Calculated properties

crystal & symmetry & system & theory & net magnetization [μB/atom] & experimental value \\
\hline
lanthanum cobalt manganese oxide & P2$_1$/c & - & PBE+U & 0.6 & saturation moment per atom = 0.568 μB (powder, 5 K, vibrating-sample magnetometry at 5 T) \\
V2WMoS8 & P-6m2 & +0.75% biaxial strain in the (0001) plane & RPBE & 0.1 & - \\
CsCl-type cobalt monosilicide & Pm$\bar{3}$m & - & GGA-PBEsol & 0.2 & - \\
Na2Mn2Ag3O6 & P-31m & - & r2SCAN meta-GGA & 0.5 & - \\